| Formula | Space group | System | experimental value | Functional | Remark | Result |
|---|---|---|---|---|---|---|
| MgZnSi₂Sb₃P | P1, no. 1 | - | - | HSE | without LO-TO splitting | highest Γ-point phonon frequency 443 cm⁻¹ |
| Zr₃CuPd₂Al₃ | P6̄2m, no. 189 | - | - | GGA-PBEsol | - | enthalpy of formation -0.65 eV/atom |
| InAg₄Sn | C2/m, no. 12 | - | - | PBEsol+SOC | - | calculated electronic band gap 0.00 eV |
| rock-salt CdSe | - | - | CdSe (P63mc): volume = 28.05 Å³/atom (diffraction) | MS-PBEl | - | atomic volume 23.3 A^3/atom |
| InAl4NAs4 | R3m | - | - | GGA-PBEsol | - | C44 32.47 GPa; isotropic Poisson ratio (VRH) 0.289; Vickers hardness predicted by an empirical model 5.753 GPa; polycrystalline P-wave velocity 5.522 km s⁻¹; isotropic aggregate VS 3.008 km s⁻¹; Debye temperature from elastic constants 361.2 K |
| AgIn₃Ga₂S₄Se₄ | P4̄, no. 81 | - | - | PET-OMat-S (machine-learned potential) | - | Voigt–Reuss–Hill shear modulus 15.69 GPa; isotropic Young's modulus in the Voigt–Reuss–Hill (VRH) scheme 40.02 GPa; ω_max(Γ) of the simulation cell 312.2 cm⁻¹; mixing energy relative to AgIn₅S₄Se₄ and AgGa₅S₄Se₄ in the P4̄2m structure 1.306 meV per atom; isotropic Poisson ratio (VRH) 0.276; polycrystalline P-wave velocity 3.319 km s⁻¹ |
| SrCa₂NSb | P4/mmm, no. 123 | - | - | GGA-PBEsol | - | Voigt–Reuss–Hill shear modulus 48.16 GPa; isotropic Young's modulus in the Voigt–Reuss–Hill (VRH) scheme 113.1 GPa; C11 124.2 GPa; C12 33.17 GPa; C13 19.82 GPa |
| WMo₂AlC₂ | P6₃/mmc, no. 194 | - | - | GGA-PBEsol | - | C33 380.4 GPa; C44 113.0 GPa; isotropic Poisson ratio (VRH) 0.294; polycrystalline P-wave velocity 6.383 km s⁻¹; isotropic aggregate VS 3.448 km s⁻¹; Debye temperature from elastic constants 496.6 K |
| Sn₃Ge₄C | P3m1, no. 156 | at p = 1.5 GPa | - | r²SCAN | - | lowest optical phonon frequency at Γ (imaginary shown as negative) 31.51 cm⁻¹ |
| Sr₂PtAl | R3m, no. 160 | ε_[112̄0] = +2%, uniaxial | - | GGA-PBEsol | doubtful | strain energy 0.818 meV per atom |
| VCo | Cmmm, no. 65 | - | - | GGA-PBEsol | - | lowest optical phonon frequency at Γ (imaginary shown as negative) 116.3 cm⁻¹ |
| CoAuBi3 | P21/m | +1% biaxial strain in the (001) plane | - | TM | - | DOS within ~0.2 eV of EF 0.600 states/eV per atom |
| InAlPSb | Pmm2, no. 25 | -3% biaxial strain in (001), no Poisson relaxation | - | GLLB-SC | - | calculated minimum direct band gap 0.843 eV |
| In2AlGaS4 | Cm | - | - | PET-MAD-S 1.6 (machine-learned potential) | - | atomic volume 24.3 A^3/atom |
| Ta₂Cu₂In | I4/mmm, no. 139 | - | - | r²SCAN+SOC | - | DOS within ~0.2 eV of EF 0.929 states/eV per atom |
| BaSrZnCd₃Al₂Si₂ | P1, no. 1 | - | - | r²SCAN | - | enthalpy of formation -0.29 eV/atom |